{"formula": "Y₂B₃C₂", "sg": "Cmmm", "xc": "r²SCAN", "enthalpy of formation [eV per atom]": -0.61}
{"formula": "MnSnF4", "sg": "I41md", "xc": "PBE+U", "computed smallest valence-to-conduction band separation at the same k-point [eV]": 3.66}
{"formula": "Mn₄Ni₉Ge₃", "sg": "Pm3̄m", "xc": "r²SCAN+rVV10", "V/N [Å^3/atom]": 11.7}
{"formula": "alpha-germanium(II) selenide", "sg": "Pnma", "xc": "G₀W₀@r²SCAN", "minimum over k of Ec(k) − Ev(k) in r2SCAN-based G0W0 [eV]": 1.53, "r2SCAN-based G0W0 direct–fundamental gap difference [eV]": 0.00, "measured": "smallest direct gap = 1.21 eV (orthorhombic layered, 300 K, photoreflectance)"}
{"formula": "Li₄YAl₈", "sg": "I4/mmm", "xc": "PBE", "mass density [g/cm3]": 2.37, "cohesive energy [eV per atom]": 3.12, "total density of states (TDOS) at EF [per eV per atom]": 0.42}
{"formula": "CaAu₂ZnSi", "sg": "P4/nmm", "xc": "r²SCAN", "computed band gap [eV]": 0.00}
{"formula": "CsSb2F11", "sg": "P21/c", "xc": "r²SCAN+rVV10", "bulk modulus B [GPa]": 17}
{"formula": "MnVO₄", "sg": "Imma", "xc": "r²SCAN+U", "max. atomic moment [Bohr magnetons]": 3.29, "volume magnetization μ0M [T]": 0.00, "min(E_non-FM) − EFM [meV per magnetic atom]": -36}
{"formula": "CrWCl₆", "sg": "Cm", "xc": "r²SCAN", "max. atomic moment [Bohr magnetons]": 2.66, "volume magnetization μ0M [T]": 0.00, "min(E_non-FM) − EFM [meV per magnetic atom]": -152}
{"formula": "W₄FeCoB₄", "sg": "P4/m", "xc": "r²SCAN", "magnetic polarization (J = μ_0M) from r2SCAN [T]": 0.00}
{"formula": "Ti₂AgZn", "sg": "P4/mmm", "xc": "optB86b-vdW", "magnetization M [μB per atom]": 0.00}
{"formula": "Ca3EuN2I2", "sg": "Pm", "xc": "r²SCAN", "enthalpy of formation [eV per atom]": -1.37}
{"formula": "CdMnTe₂", "sg": "R3m", "xc": "r²SCAN+rVV10", "mass density [g/cm3]": 5.36, "E_compound − E_competing phases [meV atom⁻¹]": 15, "cohesive energy [eV per atom]": 2.97}
{"formula": "NbRe", "sg": "Fd-3m", "xc": "r²SCAN", "bulk modulus B [GPa]": 280}
{"formula": "Hg2V3F12", "sg": "R-3m", "xc": "the learned potential PET-OMATPES, at its own relaxed structure and not DFT's", "equilibrium volume predicted by a machine-learned interatomic potential [Å^3/atom]": 25.86, "MLIP formation energy (MLIP-relaxed structures) [eV per atom]": -2.727, "ML-potential decomposition energy (negative if stable, all structures relaxed with the same potential) [meV atom⁻¹]": 21}
{"formula": "La₂NiCu₃", "sg": "Pmm2", "xc": "r²SCAN", "modulus of elasticity in shear [GPa]": 12, "Young's modulus [GPa]": 35}
{"formula": "Ta₂AlC MAX phase", "sg": "P6₃/mmc", "xc": "r²SCAN", "bulk modulus B [GPa]": 208, "measured": "bulk modulus = 251 GPa (by compression in a diamond-anvil cell)"}
{"formula": "HgIn2SeS3", "sg": "R-3m", "xc": "HSE06 with spin-orbit coupling", "Eg,dir − Eg (HSE06+SOC) [eV]": 0.06, "Eg(HSE06) − Eg(HSE06+SOC) [eV]": 0.05}
{"formula": "EuNi₂Ru₂B₄", "sg": "P4̄", "xc": "PBE", "bulk modulus B [GPa]": 197}
{"formula": "RbBi2F7", "sg": "Cmmm", "xc": "r²SCAN with spin-orbit coupling", "spin splitting at the top of the valence band with the r2SCAN meta-GGA [meV]": 0.000, "Rashba spin-orbit coupling strength at the top of the valence band in r2SCAN [eV Å]": 0.00, "r2SCAN spin splitting at the conduction band minimum [meV]": 0.000, "Rashba parameter at the conduction band minimum (r2SCAN) [eV Å]": 0.00, "r2SCAN VBM valley splitting [meV]": 0.000}
{"formula": "Mg₄NiS₅", "sg": "R3̄m", "xc": "r²SCAN", "mass density [g/cm3]": 3.10, "E_compound − E_competing phases [meV atom⁻¹]": 34, "cohesive energy [eV per atom]": 4.03}
{"formula": "CsOH·4H₂O", "sg": "Cm", "xc": "r²SCAN+rVV10", "V/N [Å^3/atom]": 10.3}
{"formula": "La2CI2", "sg": "R-3m", "xc": "r²SCAN+D4", "enthalpy of formation [eV per atom]": -1.11}
{"formula": "UTaO₄", "sg": "R3̄m", "xc": "the learned potential PET-OMATPES, at its own relaxed structure and not DFT's", "equilibrium volume predicted by a machine-learned interatomic potential [Å^3/atom]": 11.88, "MLIP formation energy (MLIP-relaxed structures) [eV per atom]": -3.108, "ML-potential decomposition energy (negative if stable, all structures relaxed with the same potential) [meV atom⁻¹]": 167}